{"compound": "Ta2ZrSi6", "space_group": "C222", "method": "optB86b-vdW", "density of states within about 0.2 eV of the Fermi level [states/eV per atom]": 0.217}
{"compound": "WVS₄", "system": "freestanding sheet", "method": "r2SCAN meta-GGA", "density of states within about 0.2 eV of the Fermi level [states/eV per atom]": 0.450}
{"compound": "cubic LaFeO₃", "space_group": "Pm3̄m", "system": "lattice parameters set to LaAlO₃ values", "method": "DFT (PBE)", "density of states within about 0.2 eV of the Fermi level [states/eV per atom]": 0.487, "spin polarisation near the Fermi level [%]": -63.64, "largest spin moment on one atom [μB]": 2.448, "experiment": "unstrained LaFeO3 (orthorhombic perovskite, Pnma): ordered moment = 4.6 μB (for Fe)"}
{"compound": "tetragonal W₇Ta", "space_group": "P4̄m2", "method": "DFT (PBE)", "remark": "doubtful", "density of states within about 0.2 eV of the Fermi level [states/eV per atom]": 0.458}
{"compound": "CaPt2", "space_group": "Fd-3m", "system": "on the lattice of CaAl2", "method": "DFT-LDA", "density of states within about 0.2 eV of the Fermi level [states/eV per atom]": 0.738}
{"compound": "rhombohedral ReSTe", "space_group": "R3m", "system": "+1% (0001) biaxial strain", "method": "r2SCAN+rVV10", "density of states within about 0.2 eV of the Fermi level [states/eV per atom]": 0.787, "mean Fermi velocity [10⁵ m/s]": 2.919}
{"compound": "monoclinic Ni₂GeSi", "space_group": "P2₁/m", "system": "+1% (001) biaxial strain", "method": "optB88-vdW", "density of states within about 0.2 eV of the Fermi level [states/eV per atom]": 0.261}
{"compound": "In2Ga2AsSb3", "space_group": "R3m", "method": "revPBE", "remark": "doubtful", "density of states within about 0.2 eV of the Fermi level [states/eV per atom]": 0.021}
{"compound": "cubic YAu", "space_group": "Pm3̄m", "system": "lattice parameters set to YCu values", "method": "DFT (PBE)", "density of states within about 0.2 eV of the Fermi level [states/eV per atom]": 0.619, "mean Fermi velocity [10⁵ m/s]": 6.150, "Drude plasma energy (mean over directions) [eV]": 5.640, "resistivity times mean free path, ρλ (mean over directions) [10⁻¹⁶ Ω m²]": 10.79}
{"compound": "trigonal In₂GaSe₂S₂", "space_group": "P3m1", "system": "under an applied pressure of 4 GPa", "method": "DFT-LDA", "density of states within about 0.2 eV of the Fermi level [states/eV per atom]": 0.439}
{"compound": "ZrRuC", "space_group": "P-62m", "system": "+2.4% biaxial strain in the (11-20) plane, other dimensions held", "method": "r2SCAN meta-GGA", "density of states within about 0.2 eV of the Fermi level [states/eV per atom]": 0.461}
{"compound": "monoclinic HfWTi₂Si₄", "space_group": "Pm", "system": "uniaxial strain ∥ [100]: +1.6%, transverse dimensions constant", "method": "DFT (PBEsol)", "density of states within about 0.2 eV of the Fermi level [states/eV per atom]": 0.559, "energy relative to the unstrained cell [meV/atom]": 3.562, "uniaxial stress, positive in tension [GPa]": 5.123}